DFT results

[DFT-PBE] M'-YTaO4 [P2/c], -2.4% biaxial strain in the (001) plane, other dimensions held: theoretical lowest direct band-gap energy E_dir = 4.405 eV; vs experimental value: unstrained YTaO4 (C2/c): optical gap 5.0 eV (single crystal, absorption edge from Tauc plots of polarized transmittance)